Simulation summary

crystal; space group; case; method; remark; result; experiment
HfZrInN (hafnium zirconium indium nitride); No. 13; 2 + 2 superlattice; MACE-MPA-0 (machine-learned potential); -; "isotropic shear modulus μ (Hill approximation) 63.76 GPa; modulus of elasticity (Hill average) 165.4 GPa; VRH Poisson's ratio 0.297; longitudinal acoustic velocity (polycrystalline average) 4.792 km s⁻¹; S-wave velocity of the polycrystalline material 2.575 km s⁻¹; Debye temperature from elastic constants 331.6 K"; -
MnCo3 intermetallic; No. 123; -; PBEsol; -; heat of formation 0.1 eV/atom; -
Ni3Pd3Cd2 intermetallic; No. 164; 2 + 2 superlattice; r2SCAN; -; "crystal density 10.29 g/cm3; average distance from each atom to its closest neighbor 2.590 Å; cell parameter a 5.557 Å; unit cell dimension c 8.694 Å; average distance from Pd to its 12 nearest neighbors 2.775 Å; average distance from Ni to its 12 nearest neighbors 2.692 Å"; -
LuOBr; -; two-dimensional (2D) nanosheet; r²SCAN+D4; -; heat of formation -3.3 eV/atom; -
KAgBr2 (potassium silver bromide); No. 123; 1 + 1 superlattice; PBEsol+SOC; -; hole effective mass (harmonic mean over directions) 0.669 m_e; -
Sn2Mg2SbPAs2; No. 1; 2 + 2 superlattice; HSE06; -; average distance from Sb to its 4 nearest neighbors 2.775 Å; -
YbNiPtAs2; P4/mmm; 2 + 2 superlattice; r2SCAN; doubtful: the average over energy may be far from the value at the Fermi level itself, and can even change the other way; mean density of states in a window of roughly ±0.4 eV centred on E_F 2.029 states/eV per atom; -
wurtzite CdS; No. 186; -; PBEsol; -; "C44 15.00 GPa; VRH Poisson's ratio 0.371; longitudinal acoustic velocity (polycrystalline average) 4.187 km s⁻¹; S-wave velocity of the polycrystalline material 1.893 km s⁻¹; Debye temperature from elastic constants 217.9 K"; "C44 = 14.3 GPa (hexagonal, single crystal), Poisson's ratio = 0.364 (isotropic average of measured elastic constants), longitudinal speed of sound = 4.5 km/s (single crystal, 300 K, piezoelectrically active mode), transverse speed of sound = 1800 m/s (hexagonal, point group 6mm, single crystal, shear mode), Debye temperature = 216 K (calorimetric, low-temperature limit, T = 0; Mn impurity present)"
ScPtPdCd intermetallic; No. 119; -; RPA@r²SCAN; -; heat of formation -0.9 eV/atom; -
Mg2C3 (magnesium carbide); No. 12; -; WC; doubtful: it includes the strain energy of another functional's geometry; heat of formation 0.2 eV/atom; Mg2C3 (Pnnm): formation enthalpy = 79.5 kJ/mol (298 K)
FeCoSi (iron cobalt silicide); No. 62; -; PBEsol; -; "crystal density 7.251 g/cm3; average distance from each atom to its closest neighbor 2.268 Å; cell parameter a 5.395 Å; b 3.612 Å; unit cell dimension c 6.716 Å; average distance from Fe to its 15 nearest neighbors 2.660 Å"; a = 4.942, b = 3.776, c = 7.172 Å (powder, Guinier X-ray diffraction, on the paper's own axes)
Y4CdPdAg2 intermetallic; No. 129; 2 + 2 superlattice; r2SCAN; -; heat of formation -0.5 eV/atom; -
SrNa2SeS; No. 164; 4 + 4 superlattice; HSE06; -; heat of formation -1.6 eV/atom; -
HfRh; Pm-3m; -; MS-PBEl; doubtful: it includes the strain energy of another functional's geometry; heat of formation -0.9 eV/atom; formation enthalpy = -191.6 kJ/mol (experimental value quoted from Topor and Kleppa)
Co4Fe2AlGa intermetallic; No. 123; 1 + 1 superlattice; HSE06; -; magnetic moment 1.3 Bohr magnetons per atom; -
MoSi2-type AlAu2; No. 139; -; r2SCAN; -; B_0 148 GPa; -
zincblende InN; -; -; RPA@r²SCAN; -; heat of formation 0.0 eV/atom; InN (P63mc): formation enthalpy = -4.2 kcal/mol (298 K)
Ba3Sr3Sn2O2 (barium strontium tin oxide); No. 166; 1 + 1 superlattice; r2SCAN; -; atomic volume 30 Å3/atom; -
Co4Pt2Cu3Ni3 intermetallic; No. 25; 1 + 1 superlattice; PBEsol; -; average distance from Cu to its 12 nearest neighbors 2.539 Å; -
Na2GeO3; No. 36; -; SOGGA; -; calculated bandgap 3.1 eV; -
MoNi3Cu2Pd2 intermetallic; No. 25; 1 + 1 superlattice; AM05; doubtful: it includes the strain energy of another functional's geometry; heat of formation 0.1 eV/atom; -
Ba3STeSe; No. 13; 2 + 2 superlattice; PET-OMAD-S (machine-learned potential); -; "isotropic shear modulus μ (Hill approximation) 20.74 GPa; modulus of elasticity (Hill average) 52.47 GPa; VRH Poisson's ratio 0.265; longitudinal acoustic velocity (polycrystalline average) 3.610 km s⁻¹; S-wave velocity of the polycrystalline material 2.041 km s⁻¹; Debye temperature from elastic constants 204.4 K"; -
hexagonal NbB2; -; -; PBEsol; -; heat of formation -0.8 eV/atom; formation enthalpy = -60 kcal/mol, or -0.867 eV/atom (298 K)
Sc2RuLi intermetallic; No. 225; -; r2SCAN; -; heat of formation -0.4 eV/atom; -
Hf2TaNbCr8 intermetallic; No. 115; 2 + 2 superlattice; r2SCAN; -; mean density of states in a window of roughly ±0.4 eV centred on E_F 0.637 states/eV per atom; -
K2ZrTiO6; P2/m; 2 + 2 superlattice; PBEsol; -; heat of formation -2.5 eV/atom; -
Ti6GeSb; No. 38; 1 + 1 superlattice; HSE06; doubtful: it includes the strain energy of another functional's geometry; heat of formation -0.4 eV/atom; -
CrFeIr2 intermetallic; No. 25; -; MACE-MPA-0 (machine-learned potential); -; B_0 246 GPa; -
MnP-type PdGe; Pnma; -; LDA; -; mean density of states in a window of roughly ±0.4 eV centred on E_F 0.283 states/eV per atom; -
Ta2NiRh intermetallic; No. 25; 1 + 1 superlattice; WC; -; calculated bandgap 0.0 eV; -
LaYAl2O6 (lanthanum yttrium aluminum oxide); No. 123; 2 + 2 superlattice; GW (G₀W₀@HSE06); -; "spectral reflectance at 589 nm 10.80 %; refractive index n (λ = 589 nm) 1.979; k at 589 nm 0.000"; -
LaAmI6 (lanthanum americium iodide); No. 147; 2 + 2 superlattice; HSE06; -; maximum atom-resolved spin moment 5.992 μB; -